Calculated properties

crystal; symmetry; case; theory; remark; result; experimental value
Hf4Rh7Ga6; Im-3m; -; r2SCAN; -; ΔE_f -0.80 eV/atom; -
AgIO3; P21/c; -; r2SCAN; -; average volume per atom 15.7 Å3/atom; AgIO3 (Pca21): volume 15.94 Å³/atom (diffraction)
monoclinic AsHMgO₄; P2₁/c; -; r2SCAN+D3; -; average volume per atom 8.3 Å3/atom; -
Li2AuCl3; P2/c; -; DD-r2SCANH with spin-orbit coupling; -; minimum direct energy gap less the fundamental gap with the dielectric-dependent hybrid DD-r²SCANH 0.24 eV; -
Tl4(OCN)Cl3; P4mm; -; r2SCAN; -; average volume per atom 24.7 Å3/atom; -
Pb2SnIF5; Cm; -; optB86b-vdW; -; "computed difference between the minimum direct gap and the fundamental band gap of the freestanding monolayer 0.37 eV; ionisation energy of a free-standing layer 6.04 eV; vacuum-level shift from one side of a freestanding layer to the other 1.41 eV; computed bandgap difference ΔE_g (isolated layer minus bulk crystal) 0.13 eV; 2D magnetization M_2D of a freestanding layer 0 μB per nm²"; -
orthorhombic B₆Ir₄Na₃Pd₂; C222; -; r2SCAN; -; ΔE_f -0.35 eV/atom; -
Y3Au2HgIn3; P-62m; -; r2SCAN; -; net magnetic moment μ 0.00 μB per atom; -
triclinic Ba₃F₁₆Pt₃; P1̄; -; r2SCAN; -; "ρ_calc 6.38 g/cm3; energy above the convex hull of competing phases 46 meV per atom; cohesive energy E_c 4.36 eV/atom"; -
cubic CdCsP; P2₁3; -; r2SCAN+rVV10; -; "ρ_calc 4.97 g/cm3; energy above the convex hull of competing phases 71 meV per atom; cohesive energy E_c 2.31 eV/atom"; -
orthorhombic InLi₃Si₂Zn; I2₁2₁2₁; -; r2SCAN+rVV10; -; net magnetic moment μ 0.00 μB per atom; -
orthorhombic Li₂MnS₂; I2₁2₁2₁; -; PBEsol; -; average volume per atom 17.2 Å3/atom; -
orthorhombic GaPSi₂; Pmm2; -; r2SCAN; -; "ρ_calc 3.22 g/cm3; energy above the convex hull of competing phases 16 meV per atom; cohesive energy E_c 4.14 eV/atom"; -
trigonal Ba₂Lu₂O₉RaU; P3̄m1; -; r2SCAN; -; ΔE_f -3.49 eV/atom; -
orthorhombic CoFe₃Pt; Pnma; -; PBE; -; "ρ_calc 11.05 g/cm3; energy above the convex hull of competing phases 74 meV per atom; cohesive energy E_c 5.11 eV/atom; Fermi-level density of states 0.92 per eV per atom"; -
tetragonal CoGdP; I4₁md; -; r2SCAN; -; net magnetic moment μ 2.09 μB per atom; -
triclinic CuGe₂MgMn₄O₁₂; P1; -; r2SCAN; -; "ρ_calc 5.39 g/cm3; energy above the convex hull of competing phases 48 meV per atom; cohesive energy E_c 4.96 eV/atom"; -
Mg4ReN5; I4; -; r2SCAN; -; ΔE_f -0.78 eV/atom; -
rhombohedral F₂ILa; R3̄m; -; r2SCAN+D4; -; average volume per atom 22.4 Å3/atom; -
rhombohedral Fe₅NaO₈; R3m; pH: 7; a Pourbaix diagram (r2SCAN+U, with tabulated energies of ions and oxides); -; "Pourbaix decomposition energy at pH 7 and 1.23 V 0.11 eV/atom; fraction of atoms, not counting oxygen and hydrogen, that pass into solution or the gas phase at pH 7 and a potential of 1.23 V 17 %; Pilling–Bedworth ratio for the O-containing solids formed at pH 7 and 1.23 V 0.8"; -
rhombohedral I₂La₂Rh; R3̄m; -; PBE; -; net magnetic moment μ 0.00 μB per atom; -
V3Cr2IrSi2; Pmm2; -; r2SCAN; -; average volume per atom 12.6 Å3/atom; -
tetragonal LiPdS; P4/nmm; -; r2SCAN; -; average volume per atom 15.6 Å3/atom; -
monoclinic O₉P₃Y; Cc; -; r2SCAN0; -; "computed smallest direct band-gap energy E_g,dir 8.88 eV; ρ_calc 2.84 g/cm3; energy above the convex hull of competing phases 11 meV per atom"; -
monoclinic AgAuF₆; P2₁/c; -; r2SCAN+rVV10; -; "ρ_calc 5.74 g/cm3; energy above the convex hull of competing phases 15 meV per atom; cohesive energy E_c 2.73 eV/atom"; -
LiCoSe2; I-42d; -; r2SCAN+rVV10; -; "largest site-resolved magnetic moment 2.15 μB; μ_0M 0.00 T; unsigned degree of spin polarisation at E_F 0.0 %; energetic preference for ferromagnetism over the lowest-lying alternative ordering -102.3 meV per magnetic atom"; -
CuZn2AlTe4; Pmn21; -; r2SCAN; -; net magnetic moment μ 0.00 μB per atom; -
orthorhombic As₃Cr₅; Pnma; -; r2SCAN+rVV10; -; "ρ_calc 6.47 g/cm3; energy above the convex hull of competing phases 108 meV per atom; cohesive energy E_c 3.69 eV/atom; Fermi-level density of states 0.54 per eV per atom"; -
Li2Ni3RuO8; Cm; -; r2SCAN+U; -; average volume per atom 9.8 Å3/atom; -
Li11Ni4Te3O19; P1; -; r2SCAN+U; the magnetic order is undecided; "largest site-resolved magnetic moment 1.68 μB; μ_0M 0.00 T; energetic preference for ferromagnetism over the lowest-lying alternative ordering -2 meV per magnetic atom"; -
tetragonal CsP₂Ru₂; I4/mmm; -; PBE; -; "ρ_calc 5.65 g/cm3; cohesive energy E_c 4.88 eV/atom; Fermi-level density of states 0.50 per eV per atom"; -
wurtzite-stannite Ag₂HgSe₄Sn; -; -; r2SCAN+rVV10; -; "elastic shear modulus 11 GPa; E 30 GPa"; -